Computed values

- SrHfSe6, neutral Se-site vacancy (VSe) (13-fold site) in a sheet, 32-atom cell: GGA-PBE (remark: doubtful) work function 4.70 eV
- tetragonal WSi2, (001) surface, 7.8 Å film: r2SCAN+SOC work function 4.62 eV [expt.: WSi2 (I4/mmm): work function 4.7 eV (300 K)]
- TiMoN (space group Imma, No. 74), (100) surface, 4.1 Å film: optB88-vdW work function 3.63 eV
- TaS2 (space group R-3m, No. 166), isolated sheet, 1 layer: PBE+D3(BJ) work function 5.00 eV [expt.: TaS2 (P63/mmc): work function 5.6 eV]
- Ta2TiC3 (space group Immm), (001) surface, 14.0 Å film: GGA-PBEsol work function 4.12 eV
- ScBS3 (space group I-4m2, No. 119), (100) surface, 5.1 Å film: GGA-PBE (remark: doubtful) work function 3.83 eV
- PtPdGeSi (space group Pmc21, No. 26), (010) surface, 6.1 Å film: GGA-PBEsol work function 4.38 eV
- CsCl-type MgSc, (110) surface, 12.6 Å film: r²SCAN work function 3.87 eV